Simulation summary

1. SiSn (F-43m): MACE-MPA-0 (machine-learned potential) E − E(P-3m1) -6.32 meV/atom
2. GeLuO8SiTa (I-4m2): SCAN theoretical minimum vertical band gap 4.002 eV
3. rutile HfO2 (P4_2/mnm), +3% strain along [110], no Poisson relaxation: SevenNet-0+D3(BJ) (machine-learned potential) energy difference ΔE with respect to the unstrained lattice 13.50 meV/atom, uniaxial stress (+ tensile, − compressive) 11.08 GPa
4. cubic O3PbZr: DFT-LDA (remark: doubtful: it includes the strain energy of another functional's geometry) formation energy from the elements -2.7 eV per atom
5. ReS2Se2W (P3m1): PBE+D3(BJ) atomic volume 18 Å3/atom
6. Sc2GaN3 (P3m1), P3m1 order with 17% unlike pairs: DFT (PBE) atomic volume 14 Å3/atom
7. GaO4SrY (I4mm): DFT (PBE) mh* (harmonic average over directions) 1.587 m0
8. NbNi4Si4Zr (Cmmm): MACE-MPA-0 (machine-learned potential) formation energy from the elements -0.7 eV per atom
9. AlCuTe2 (R3m): PET-MAD-S 1.6 (machine-learned potential) GH 22.06 GPa, VRH Young's modulus 57.78 GPa, C11 88.58 GPa, C12 39.80 GPa, C13 27.09 GPa, C33 90.83 GPa
10. AgMg2Pd (P4/mmm): PET-OMat-S (machine-learned potential) (remark: without LO-TO splitting) top zone-centre optical mode 268 cm-1
11. Ge5N8Sn (Pm), ε_biax = -0.5% in the (100) plane: DFT (PBE) theoretical minimum vertical band gap 1.333 eV
12. O3PbTi (R3m), in the unit cell of BaTiO3: DFT (PBE) lowest optical-branch frequency at the BZ center (negative for an imaginary mode) 56.21 cm-1, ⟨ε∞⟩ 6.878, static refractive index n(0) averaged over directions 2.623, double refraction (ne − no) -0.264 [experiment: unstrained O3PbTi (P4mm): electronic permittivity = 7 (300 K); unstrained O3PbTi (tetragonal, P4mm): refractive index = 2.75 (at 589 nm)]
13. Mn2NiS2Se (P3m1), +2% biaxial (11-20) strain at constant perpendicular cell length: PET-OMat-S (machine-learned potential) energy difference ΔE with respect to the unstrained lattice 5.159 meV/atom, mean in-plane stress σ∥ (positive = tensile) 2.634 GPa
14. La2RuAlO6 (P4/mmm): DFT (PBEsol) magnetization M 0.0 Bohr magnetons per atom
15. Bi2O2Se (I4/mmm): MACE-MPA-0 (machine-learned potential) GH 18.13 GPa, VRH Young's modulus 50.89 GPa, C11 149.2 GPa, C12 79.08 GPa, C13 53.98 GPa, C33 129.5 GPa [experiment: Young's modulus = 59.9 GPa]
16. O4TiZr (Pc), +1.5% strain along [100], no Poisson relaxation: DFT (PBEsol) (remark: doubtful) mh* (harmonic average over directions) 2.645 m0
17. Fe2Ni (C2/m), -1% biaxial strain in the (001) plane: MEAM (force field) energy difference ΔE with respect to the unstrained lattice 1.603 meV/atom, mean in-plane stress σ∥ (positive = tensile) -2.242 GPa
18. N2TiZr (Pmmn): PET-OMat-S (machine-learned potential) formation energy from the elements -1.7 eV per atom
19. Bi3GaSe3Te3, 2D sheet, in the unit cell of Bi3SbSe3Te3: HSE06 hybrid DFT ionization potential 5.9 eV
20. O6Pb2TiZr (Amm2), ε_biax = -2.25% in the (001) plane: DFT (PBE) (remark: doubtful) c 9.707 Å
21. C6HfTa5 (C2/m), shear strain of +0.75% between the [010] and [001] directions: rev-vdW-DF2 electronic density of states near the Fermi level (within about 0.4 eV) 0.298 states/eV per atom
22. RuFeS4 (P2/m), +1.5% biaxial strain in the (010) plane, other dimensions held: GW (G₀W₀@PBEsol) theoretical VBM–CBM gap 0.5 eV
23. BiNaTe2 (P4/mmm): r2SCAN meta-GGA atomic volume 32 Å3/atom
24. C6Si5Sn (P3m1), +1.5% strain applied along the [11-20] axis: DFT-LDA effective mass of electrons 0.41 m0
25. BiGeScTe4 (I-4m2), +2% strain applied along the [001] axis: r2SCAN meta-GGA atomic volume 32 Å3/atom
26. GeBiSbTe4, sheet, +2% biaxial strain in its plane: WC (remark: doubtful) electron affinity (EA) 4.6 eV
27. Hf2O8SiZr (Amm2): mBJ (remark: doubtful) mh* (harmonic average over directions) 5.069 m0
28. Nb3Te4 (P6_3/m), ε_biax = +1% in the (0001) plane: DFT (PBE) lattice parameter along the a axis 10.90 Å, c 3.609 Å, density ρ 7.060 g/cm^3, ⟨dNN⟩ 2.803 Å, shortest bond length from Te to its first coordination sphere 2.785 Å, distance from Te to its farthest first-shell neighbor 3.018 Å [experiment: unstrained Nb3Te4 (P63/m): a = 10.671, c = 3.647 Å]
29. I-AuBr: PBE+D3(BJ) (remark: doubtful) c 9.138 Å, ⟨dNN⟩ 2.453 Å, shortest Au nearest-neighbor distance 2.453 Å [experiment: a = 6.94, c = 9.252 Å (diffraction)]
30. Bi3SbTe6 (R3m): PBE+D3(BJ) lattice parameter along the a axis 4.358 Å, c 60.32 Å, density ρ 7.601 g/cm^3, ⟨dNN⟩ 3.084 Å, shortest bond length from Bi to its first coordination sphere 3.065 Å, distance from Bi to its farthest first-shell neighbor 3.239 Å
31. rock-salt CV: DFT (PBE) density ρ 5.832 g/cm^3, ⟨dNN⟩ 2.077 Å, lattice parameter along the a axis 4.154 Å, average of the 6 shortest interatomic distances from the V site 2.077 Å [experiment: density = 5.8 g/cm³ (given as specific gravity), a = 4.165 Å (B1)]
32. NZr2 (P4_2/mnm): DFT-LDA theoretical VBM–CBM gap 0.0 eV